compound, space group, case, observed, method, remark, atomic volume [Å3/atom]
YHfNO₂, "I2₁2₁2₁, #24", at 20 GPa, -, r2SCAN+rVV10, -, 11.8
Ca₂CrO₃Cl, "P4/nmm, #129", -, -, DFT-LDA, -, 13.2
Rh3Ir, P63/mmc, -, -, PET-OMat-S (machine-learned potential), -, 14.2
Ba₆Bi₃N₂, "I4/mmm, #139", +1% uniaxial strain along [110], -, HISS, doubtful: it relaxed to a cell whose proportions differ from the given one's by over 8%, 37.6
ZrGe, "Pnma, #62", -, -, DFT-LDA, -, 18.1
CsScCdCl₆, "P312, #149", -, -, hybrid DFT (HSE06), -, 34.0
GaB₄N₃P₂, "R3m, #160", -, -, GFN1-xTB (tight binding), -, 9.6
Ca₂PI, "P3m1, #156", -, Ca2PI (R-3m): volume = 29.75 Å³/atom (diffraction), DFT (PBEsol), -, 31.8
SrPtGe₃, "I4mm, #107", -, -, LAK, -, 21.2
InB₂N₂Sb, "P3m1, #156", -, -, DFT-LDA, -, 13.8
Pd₂MnGa, "Fm3̄m, #225", -, -, DFT (PBEsol), -, 14.2
AuIn₂, "Pnma, #62", -1% biaxial strain in the (001) plane, unstrained AuIn2 (Fm-3m): volume = 22.91 Å³/atom (diffraction), PET-MAD-S 1.6 (machine-learned potential), -, 22.3
Mo₂As₂P, "Amm2, #38", -, -, DFT (PBEsol), -, 16.6
HfTiZr₂Co₂Si₆, "Cm, #8", -, -, DFT (PBEsol), -, 15.1
CdHg₄S₂Se₃, "Imm2, #44", -, -, DFT-LDA, -, 26.7
Y₃ScO₆, "R3̄, #148", +0.75% biaxial strain in the (10-10) plane, -, DFT (PBEsol), -, 14.0
TiCrAs₂, "Pmc2₁, #26", -, -, DFT (r2SCAN), doubtful, 17.4
KAg₃F₆, "Cmmm, #65", -, -, DFT (PBEsol), -, 16.3
W₃ZrS₈, "P6̄m2, #187", -, -, r2SCAN+D3(BJ), -, 18.9
Pb₂C, "Fm3̄m, #225", -, -, DFT (r2SCAN), -, 23.5
UCoGa₅, "P4/mmm, #123", +1% uniaxial strain along [001], unstrained UCoGa5 (P4/mmm): volume = 17.21 Å³/atom (diffraction), PBEsol+SOC, -, 16.6
α-Ta₂C, "P3̄m1, #164", -, "volume = 13.77 Å³/atom (293 K, diffraction)", DFT (r2SCAN), -, 13.8
NbRuFeIn, "F4̄3m, #216", -, -, hybrid DFT (HSE06), -, 15.0
AuGaSe2, P-4m2, -, -, r2SCAN+D4, -, 24.3